Calculated properties

cubic diamond (C); PW91; calculated band gap 4.2 eV; vs experimental value: band gap = 5.47 eV (diamond)
ZnO (space group F-43m); r2SCAN meta-GGA; calculated band gap 1.1 eV; vs experimental value: band gap = 3.27 eV (zinc blende)